TiGeSi (C2/c), (001) facet, 10.9 Å film by GGA-PBEsol => electron work function 4.03 eV
Cu3In2AlO6 (C2/m), (100) facet, 7.0 Å film by MACE-MPA-0 (machine-learned potential) => surface formation energy 1.59 J/m2
iridium dioxide, film with its surfaces parallel to the (100) planes, about 11 Å thick, with Se for the outermost O by GGA-PBEsol => electron work function 4.97 eV
ZnCd3O4 (Pm-3m) by optB88-vdW (remark: doubtful) => density of electronic states g(E) within roughly 0.4 eV on either side of the Fermi level 0.042 states/eV per atom
RbMnSb (P4/nmm), neutral missing antimony atom (v(Sb)), under -1.5% of biaxial strain in the (001) plane (on the ordered crystal's own axes), 24-atom cell, from the pure elements by GGA-PBE (remark: doubtful: it includes the strain energy of another functional's geometry) => formation enthalpy 3.36 eV
Hf3ZrC2N2 (I4/mmm), neutral missing zirconium atom (v(Zr)), 32-atom cell, from the pure elements by r²SCAN => formation enthalpy 4.46 eV
aluminium niobate (Cmmm), (010) facet, 13.2 Å film by GGA-PBE => surface formation energy 0.30 J/m2
α-Ga2O3 (R-3c), neutral Ga vacancy, 40-atom cell, Ga-rich by MACE-MPA-0+D3(BJ) (machine-learned potential) => formation enthalpy 9.53 eV
Sr2CaF6 (P-3m1), (11-20) facet, 7.9 Å film by PBE+D3 => E_vac − E_VBM 6.20 eV
β-Si3N4 (P63/m), B substituting for Si, 1 in 12 by GGA-PBE (remark: doubtful) => cell spin magnetic moment 0.000 μB, maximum spin magnetic moment on a single atom 0.000 μB
Ge3SiO8 (P2/m), neutral Ge vacancy (site 2 of 2), 48-atom cell, from the pure elements by PET-OMat-S (machine-learned potential) => formation enthalpy 11.08 eV
Zn5S3Te2 (C2), (100) facet, 13.4 Å film by r²SCAN => calculated lowest direct bandgap 1.626 eV
zinc-blende cadmium selenide by r2SCAN+D3(BJ) => isotropic shear modulus μ (Hill approximation) 14.94 GPa, E_Hill 41.05 GPa, elastic tensor component C11 65.18 GPa, elastic tensor component C12 48.85 GPa, elastic tensor component C44 22.36 GPa, νH 0.374 [experiment: CdSe (F-43m): Young's modulus 53 GPa (film, on GaSb (211)B substrate, nanoindentation); CdSe (P63mc): shear modulus 15.3 GPa, Poisson's ratio 0.38 (polycrystal, 295 K, from pulse-echo speeds of sound)]
pyrite palladium diselenide, neutral missing palladium atom (v(Pd)), 24-atom cell, Pd-rich by PET-OMAD-S (machine-learned potential) => formation enthalpy 0.88 eV
B3Al3P5As (Pmm2), neutral missing phosphorus atom (v(P)) (site 2 of 3), 24-atom cell by optB88-vdW (remark: doubtful: the moment doesn't fit the electron count, so bands are partly filled on this k-mesh) => cell spin magnetic moment 0.697 μB, maximum spin magnetic moment on a single atom 0.094 μB
RuPt4 (I4/mmm), (110) facet, 3.9 Å film by GGA-PBEsol => electron work function 5.74 eV
antimony sulfide iodide (Pnma), substitutional tellurium impurity at the iodine site (Te(I)), 1 in 8 by r²SCAN (remark: doubtful: it includes the strain energy of another functional's geometry) => substitution energy 1.60 eV
WCo (P-6m2), (11-20) facet, 8.1 Å film by GGA-PBE => calculated band gap Eg 0.00 eV
Ta2NbW3C5 (P1) by GGA-PBEsol => formation energy per atom -0.31 eV/atom
lithium metal (Cmcm) by GGA-PBEsol => volume 20.2 Å3/atom [experiment: Li (Im-3m): volume 21.61 Å³/atom (293 K, diffraction)]
silicon, neutral interstitial hydrogen (H(i)), 32-atom cell by GGA-PBE => maximum host-atom displacement Δr_max 0.434 angstrom
brucite-type H2ZnO2, nanosheet, 1 layer by PBE+D3(BJ) => EA 1.62 eV
LaYPd5Zn5 (P3m1), Al substituting for Zn (site 3 of 3), 1 in 15 by GGA-PBEsol => substitution energy -0.19 eV
C16 Zr2Rh, substitutional gold impurity at the rhodium site (Au(Rh)), 1 in 8 by PET-OMat-S (machine-learned potential) => substitution energy 0.43 eV